monoclinic C6H4BCl3N2Se [C2/m, No. 12], P = 4.5 GPa by r2SCAN+D3(BJ) → lattice parameter a 14.59 Å, lattice parameter b 6.472 Å, cell parameter along the c axis 9.558 Å, density 2.502 g/cc, average nearest-neighbor distance ⟨dNN⟩ 1.339 Å, shortest center-to-vertex distance in the C coordination polyhedron 1.073 Å [experiment: C6H4BCl3N2Se (C2/m): a = 15.302, b = 7.259, c = 10.037 Å (single crystal, single-crystal X-ray diffraction, on the paper's own axes)]
Hf3Nb3Pt2 [Pmm2], -1.5% uniaxial strain along [010] by r2SCAN+SOC → electronic density of states near the Fermi level (within about 0.2 eV) 0.570 states/eV per atom, energy relative to the unstrained structure 4.085 meV atom⁻¹, tension-positive uniaxial stress -4.740 GPa
hexagonal elemental nitrogen (N) [P63/mmc, No. 194] by r2SCAN50 → calculated bandgap energy 13.21 eV [experiment: N2 (Pa-3): optical gap = 8.5 eV (film, 6 K, VUV absorption)]
tetragonal Pb2TiO4 [I4/mmm, No. 139], lattice fixed to that of Ca2TiO4 by hybrid DFT (HSE06) (remark: doubtful) → effective mass of electrons 0.64 m0
8H-zinc monosulfide, biaxial ε∥ = +2.4%, (11-20) plane by PBEsol+D3(BJ) → calculated bandgap energy 1.66 eV [experiment: unstrained ZnS (8H, P63mc): band gap = 3.83 eV]
cubic CdPtSn [F-43m, No. 216] by RPA@r2SCAN → enthalpy of formation -0.43 eV per atom
monoclinic HfZr2S6 [C2/m, No. 12] by HSE06+D3(BJ) → calculated bandgap energy 1.70 eV
orthorhombic CaLa2O4 [Cmcm, No. 63] by PBEsol+D3 → calculated bandgap energy 2.63 eV